Ba3Si2B6O16 (P-1): theory against experiment

### Volume
| source | value | notes |
|---|---|---|
| DFT-r2SCAN | 11.49 Å³/atom | calculated |
| r2SCAN+rVV10 | 11.31 Å³/atom | calculated |
| expt. | 11.49 Å³/atom | 298 K, diffraction |